{"compound": "ordered WSe1.5Te0.5", "space_group": "P3m1, #156", "method": "r2SCAN+D3(BJ)", "lattice constant a [Å]": 3.355, "lattice constant c [Å]": 13.34, "density [g/cm³]": 9.351, "mean distance to the nearest neighbour [Å]": 2.566}
{"compound": "La-123", "space_group": "Pmmm, #47", "system": "+3% biaxial strain in the (001) plane", "method": "DFT-r2SCAN", "lattice constant a [Å]": 3.997, "lattice constant b [Å]": 4.044, "lattice constant c [Å]": 11.50, "density [g/cm³]": 6.400, "mean distance to the nearest neighbour [Å]": 2.147, "shortest distance from Ba to its first shell of neighbours [Å]": 2.851, "expt.": "Ba2LaCu3O7 (La-123 structure, Pmmm): a = 3.923, c = 11.782 Å (X-ray diffraction, on the paper's own axes)"}
{"compound": "orthorhombic tridymite (silicon dioxide)", "space_group": "C222_1, #20", "system": "-3% uniaxial strain along [010]", "method": "DFT-PBE", "lattice constant a [Å]": 5.073, "lattice constant b [Å]": 8.655, "lattice constant c [Å]": 8.547, "density [g/cm³]": 2.127, "mean distance to the nearest neighbour [Å]": 1.620, "shortest distance from Si to its first shell of neighbours [Å]": 1.615, "expt.": "SiO2 (C2221): a = 5.034, b = 8.755, c = 8.212 Å (diffraction, on the paper's own axes); unstrained SiO2 (α-tridymite, C2221): density 2.26 g/cm³ (natural mineral)"}
{"compound": "ordered PdGe0.5Si0.5", "space_group": "Pmc2_1, #26", "system": "-1% uniaxial strain along [001]", "method": "DFT-PBEsol", "lattice constant a [Å]": 3.538, "lattice constant b [Å]": 6.153, "lattice constant c [Å]": 5.564, "density [g/cm³]": 8.597, "mean distance to the nearest neighbour [Å]": 2.446, "shortest distance from Pd to its first shell of neighbours [Å]": 2.413}
{"compound": "NbO2", "space_group": "I41/amd", "system": "+1.5% uniaxial strain along [001]", "method": "DFT-PBEsol", "lattice constant a [Å]": 3.998, "lattice constant c [Å]": 8.843, "density [g/cm³]": 5.871, "mean distance to the nearest neighbour [Å]": 2.000, "shortest distance from O to its first shell of neighbours [Å]": 2.000, "longest distance from O to its first shell of neighbours [Å]": 2.154, "expt.": "unstrained NbO2 (I41/a): density 5.9 g/cm³ (X-ray)"}
{"compound": "NbMo3Te8 (niobium molybdenum telluride)", "space_group": "Pm, #6", "method": "PBE+D3(BJ)", "lattice constant a [Å]": 6.404, "lattice constant b [Å]": 3.489, "lattice constant c [Å]": 13.13, "density [g/cm³]": 7.953, "mean distance to the nearest neighbour [Å]": 2.741, "β of the conventional cell [°]": 94.25}
{"compound": "SrAl2HfO6 (strontium aluminum hafnium oxide)", "space_group": "P4/mmm, #123", "system": "at 15 GPa", "method": "DFT-PBEsol", "lattice constant a [Å]": 3.598, "lattice constant c [Å]": 7.201, "density [g/cm³]": 7.412, "mean distance to the nearest neighbour [Å]": 1.936, "shortest distance from Hf to its first shell of neighbours [Å]": 2.392, "longest distance from Hf to its first shell of neighbours [Å]": 2.544}
{"compound": "Sn2GeMgO4", "system": "atomically thin sheet, -0.8% uniaxial strain along a shortest lattice vector", "method": "DFT-PBEsol", "lattice constant a [Å]": 3.973, "lattice constant b [Å]": 7.120, "mean distance to the nearest neighbour [Å]": 2.027, "height between the outermost atoms [Å]": 2.359, "shortest distance from Ge to its first shell of neighbours [Å]": 2.009, "longest distance from Ge to its first shell of neighbours [Å]": 2.144}